Calculated properties

When PbSnSSe in P-6m2 (at 2 GPa) is calculated with rev-vdW-DF2, the calculated electronic band gap is 0.0 eV.

We ran RPBE on Cu2In2SSe3 in C2, #5 and found that its calculated electronic band gap is 0.0 eV. In the lab, CuInSe1.5S0.5 (alloy, I-42d) shows a band gap of 1.1 eV (film, 295 K, optical transmission).

When InAg7O4 in C2/m, #12 (under 20 GPa pressure) is calculated with vdW-DF-C09, the calculated electronic band gap is 0.0 eV.

We ran PBEsol on CrTaNbC3 in Amm2, #38 (ferromagnetically ordered) and found that its calculated electronic band gap is 0.0 eV.

We ran LDA on lithium bromide in Fm-3m, #225 (at the lattice parameters of LiCl) and found that its calculated electronic band gap is 5.5 eV. In experiments on unstrained LiBr (NaCl structure, Fm-3m), the band gap is 7.6 eV.

When InAl2P3 in Imm2, #44 is calculated with r²SCAN, the calculated electronic band gap is 1.9 eV.

When zinc-blende tin carbide is calculated with PBE0@PBE, the calculated electronic band gap is 2.1 eV.

When WNb3 in Pmma, #51 (at the lattice parameters of WMo3) is calculated with PBE, the calculated electronic band gap is 0.0 eV.

When In4AsN3 in P-43m, #215 (ε_[001] = -1.5%, uniaxial) is calculated with LDA, the calculated electronic band gap is 0.0 eV.

We ran LDA on Al4Ga3As7 in R3m, #160 (shear strain of +1.5% between the [1-100] and [0001] directions) and found that its calculated electronic band gap is 0.6 eV.

We ran HSE06@PBE on BaCa2F6 in P-3m1, #164 (ε_biax = +0.8% in the (0001) plane) and found that its calculated electronic band gap is 8.8 eV.

We ran PBE on rutile-type calcium bromide (ε_[110] = +2%, uniaxial) and found that its calculated electronic band gap is 4.4 eV.

When MoReS2Se2 in P3m1, #156 is calculated with r²SCAN+rVV10, the calculated electronic band gap is 0.0 eV.

We ran rev-vdW-DF2 on h-boron nitride (ε_[11-20] = -2.4%, uniaxial) and found that its calculated electronic band gap is 3.5 eV. Experimentally, unstrained BN (hexagonal, P63/mmc) has a band gap of 6.0 eV.

We ran rev-vdW-DF2 on TaSnSe4 in P2/m, #10 (at the lattice parameters of TaPtSe4) and found that its calculated electronic band gap is 0.0 eV.

We ran AM05 on β-tin nitride and found that its calculated electronic band gap is 0.0 eV. Experimentally, Sn3N4 (γ, spinel, Fd-3m) has a band gap of 1.55 eV.

We ran rev-vdW-DF2 on Al2B4N3P3 in P3m1, #156 and found that its calculated electronic band gap is 0.0 eV.

When Al4P3Bi in Amm2, #38 is calculated with r²SCAN (remark: doubtful: the gap is so narrow that the bands may be crossed or inverted), the calculated electronic band gap is 0.1 eV.

We ran HSE06+D3(BJ) on ordered In0.5Ga0.5Sb in P3m1, #156 (shear strain of +5.4% between the [1-100] and [0001] directions) (remark: doubtful: the step to a band edge, which was taken from another method's bands, may not hold here) and found that its calculated electronic band gap is 0.0 eV. Experiment gives unstrained In0.5Ga0.5Sb (alloy, F-43m) a band gap of 0.43 eV.

We ran r²SCANh on KRbInCuCl6 in F-43m and found that its calculated electronic band gap is 0.9 eV.

We ran HSE06@PBE on Zn3S2Se in C222, #21 (ε_[010] = +2.4%, uniaxial) and found that its calculated electronic band gap is 1.9 eV.

When Ag4AlVO6 in F222, #22 is calculated with mBJ, the calculated electronic band gap is 0.5 eV.

We ran LDA on HfSn3O8 in P-42m (at 2 GPa) and found that its calculated electronic band gap is 1.9 eV.

When Tl3BiF6 in Fm-3m, #225 (under 2 GPa pressure) is calculated with PBE0, the calculated electronic band gap is 3.1 eV.

When Hf2TiS3Se3 in Cm (-1.5% biaxial strain in the (001) plane) is calculated with r²SCAN+D3(BJ), the calculated electronic band gap is 0.3 eV.

When rock-salt lithium fluoride is calculated with HSE06@PBE, the calculated electronic band gap is 11.6 eV. When it is measured, the band gap is 14.0 eV (rock-salt, approximate).

We ran LDA on antiperovskite Sc3InB in Pm-3m, #221 (under 12 GPa pressure) and found that its calculated electronic band gap is 0.0 eV.

We ran GW (G₀W₀@PBEsol) on MgZn3O4 in P3m1 (+2.4% biaxial strain in the (0001) plane) and found that its calculated electronic band gap is 2.3 eV. Experiment gives MgZn3O4 (alloy, P63mc) a band gap of 3.83 eV (film, optical absorption).

We ran PBE+D3(BJ) on V2Sn2S7Se in P3m1, #156 (ε_[11-20] = +2%, uniaxial) and found that its calculated electronic band gap is 0.0 eV.

When PtPd3Ge4 in Pm, #6 (-3% biaxial strain parallel to (001), zero out-of-plane strain) is calculated with MS2, the calculated electronic band gap is 0.0 eV.

When SnO2 in I41/amd (on the lattice of TiO2) is calculated with GW (G₀W₀@PBE), the calculated electronic band gap is 5.5 eV. As measured, unstrained SnO2 (P42/mnm) has a band gap of 3.5 eV (approximate).

When KLi3GeO4 in P-1 is calculated with PBE0@PBE, the calculated electronic band gap is 6.2 eV.